First-principles data

V3MoS5Se3 in P3m1; PBEsol+SOC; net spin moment: 0.20 μB per atom
NaLaGeO4 in P4/nmm; GGA-PBEsol (remark: without LO-TO splitting); highest Γ-point phonon frequency: 826 cm-1
In2Sn in C2/m; SOGGA11 (remark: doubtful); density of states within about 0.2 eV of the Fermi energy: 0.481 states/eV per atom
HfV3N4 in I4/mmm; GGA-PBEsol; density of states within about 0.2 eV of the Fermi energy: 0.831 states/eV per atom
Li4Si2SeS5 in P1; r²SCAN (remark: doubtful); directional harmonic mean hole mass ⟨1/m_h*⟩⁻¹: 1.918 m_0
In3GaAl2N6 in P3m1, -1.2% biaxial strain in the (0001) plane; r2SCAN+D3(BJ)-ATM; strain energy per atom: 3.919 meV atom⁻¹; mean in-plane stress (negative in compression): -4.091 GPa
SrCo2Ge2 in Fmmm; HSEsol; cell volume per atom: 16.7 Å^3/atom
ordered Hf0.5Ti0.5Ta2 in F-43m; r2SCAN+rVV10+SOC; formation energy from the elements: 0.21 eV atom⁻¹
ZrSe2 in R-3m, at 1 GPa; HSE06+D3(BJ); calculated lowest direct band-gap energy E_dir: 1.815 eV; vs measured: ZrSe2 (P-3m1) at ambient pressure: smallest direct gap 1.61 eV
Hg2Ag3 in C2/m, on the lattice of Au2Ag3; rVV10; density of states within about 0.2 eV of the Fermi energy: 0.257 states/eV per atom
B2AsN in P-4m2, +1.5% biaxial strain in the (001) plane, other dimensions held; HISS; calculated bandgap: 1.27 eV
LiNbTe2 in P63/mmc; optB88-vdW; lowest zone-center optical phonon frequency (negative if imaginary): 35.26 cm-1